Y2GeI2 (space group R-3m), 2D form, 3 layers thick
functional: PBE+D3(BJ)
remark: doubtful: the gap is so narrow that the bands may be crossed or inverted
computed smallest direct gap: 0.469 eV

HfSnS2Se2 (space group Pm), sheet, 2 layers
functional: HSE
remark: doubtful: the step to a band edge, which was taken from another method's bands, may not hold here
computed smallest direct gap: 1.093 eV

CdSb2 (space group Pna2_1), (100) slab, 17.0 Å thick film
functional: PBE+D3(BJ)
computed smallest direct gap: 0.940 eV

In3Al2As5 (space group R3m)
functional: HSE03
computed smallest direct gap: 0.852 eV

In2AlPAs2 (space group Cm), (010) slab, 8.4 Å thick film
functional: DFT-LDA
computed smallest direct gap: 1.184 eV

ScGaN2 (space group Pmmn), (010) slab, 4.5 Å thick film
functional: GGA-PBE
computed smallest direct gap: 2.077 eV

GaAl4As5 (space group I-4), (100) surface, 9.0 Å film
functional: GGA-PBE
computed smallest direct gap: 0.565 eV

AgO4I (space group I-42m), (110) slab, 3.7 Å thick film
functional: HSE06@PBE
computed smallest direct gap: 3.243 eV

Mo4Se7S (space group R3m)
functional: HSE06@PBE
computed smallest direct gap: 1.768 eV

2H-zinc sulfide, (11-20) slab, 3.8 Å thick film
functional: HSE06@PBE
computed smallest direct gap: 4.237 eV
expt.: bulk ZnS (2H, P63mc): band gap = 3.91 eV (2 K, gap at Gamma)

tin disulfide (SnS2) (space group I-42d), (110) slab, 9.5 Å thick film
functional: HSEsol
computed smallest direct gap: 2.329 eV
expt.: bulk SnS2 (CdI2 type (C6), P-3m1): smallest direct gap = 2.88 eV (direct transition, optical absorption)

wurtzite boron nitride, (11-20) slab, 5.1 Å thick film
functional: HSE03
computed smallest direct gap: 5.099 eV
expt.: BN (hexagonal (h-BN), P63/mmc): smallest direct gap = 6.4 eV (film, 300 K, photocurrent spectroscopy)

aluminum tantalate (AlTaO4) (space group C2/m), (100) slab, 5.8 Å thick film
functional: DFT-LDA
computed smallest direct gap: 4.343 eV

BiSbSTe2 (space group R3m), 2D form, 2 layers thick
functional: HSE
computed smallest direct gap: 0.633 eV

Zn3SSe2 (space group P3m1), (11-20) slab, 4.0 Å thick film
functional: GLLB-SC
computed smallest direct gap: 4.388 eV

zincblende gallium phosphide, (110) slab, 3.9 Å thick film
functional: PBE0@PBE
computed smallest direct gap: 3.525 eV
expt.: bulk GaP (zincblende, F-43m): smallest direct gap = 2.78 eV (300 K)

BaMg2N2 (space group P2/m), (110) slab, 5.4 Å thick film
functional: r2SCAN+D4
remark: doubtful: the gap is so narrow that the bands may be crossed or inverted
computed smallest direct gap: 0.124 eV

rocksalt sodium chloride (space group Fm-3m), (110) slab, 6.0 Å thick film
functional: PBE0@PBE
computed smallest direct gap: 6.058 eV
expt.: bulk NaCl (NaCl structure, Fm-3m): band gap = 8.6 eV

ferroelectric lithium tantalate (space group R3c), (11-20) slab, 7.8 Å thick film
functional: HSE
computed smallest direct gap: 4.615 eV
expt.: bulk LiTaO3 (R3c): smallest direct gap = 4.9 eV (298 K)

rhombohedral Sb2Se3 (space group R-3m), sheet, 1 layer
functional: HSE06+D3(BJ)
computed smallest direct gap: 1.223 eV
expt.: bulk Sb2Se3 (phase not stated): smallest direct gap = 1.17 eV (polycrystal, stoichiometric)

GeSi2N4 (space group P2_1/m), (010) slab, 5.9 Å thick film
functional: HSE06@PBE
computed smallest direct gap: 2.958 eV

ScSbSe2Te (space group R3m), 2D form, 1-layer-thick film
functional: r²SCAN
computed smallest direct gap: 0.821 eV

LiBeAs (space group P4/nmm), (100) slab, 11.2 Å thick film
functional: GGA-PBE
computed smallest direct gap: 1.621 eV

aluminum oxychloride (AlOCl) (space group Pmmn), 2D form, 2 layers thick
functional: r2SCAN+D3(BJ)
computed smallest direct gap: 7.106 eV

zincblende magnesium telluride, (110) slab, 16.1 Å thick film
functional: DFT-LDA
computed smallest direct gap: 2.281 eV
expt.: bulk MgTe (F-43m): band gap = 3.5 eV (quoted in the Experimental column of Table 1)

B2NP (space group R3m)
functional: revPBE
computed smallest direct gap: 1.429 eV

BiSb3SeTe5 (space group Cm), sheet, 2 layers
functional: HSE06@PBE
computed smallest direct gap: 0.619 eV

chalcopyrite silver gallium sulfide, (110) slab, 4.1 Å thick film
functional: PBE0@PBE
computed smallest direct gap: 4.479 eV
expt.: bulk AgGaS2 (chalcopyrite, I-42d): band gap = 2.55 eV

Bi2NbVO8 (space group I-4m2), (100) surface, 7.4 Å film
functional: LDA+U
computed smallest direct gap: 3.151 eV

β-silicon nitride (space group P6_3/m)
functional: HSE06@PBE
computed smallest direct gap: 6.032 eV
expt.: Si3N4 (cubic spinel, Fd-3m): band gap = 4.8 eV (powder, soft X-ray absorption and emission spectroscopy)

Al5PAs4 (space group Imm2), (100) surface, 4.0 Å film
functional: HSE06+D3(BJ)
computed smallest direct gap: 2.735 eV

Na2ZnHfO4 (space group C2/m), (010) surface, 6.3 Å film
functional: GGA-PBEsol
computed smallest direct gap: 2.507 eV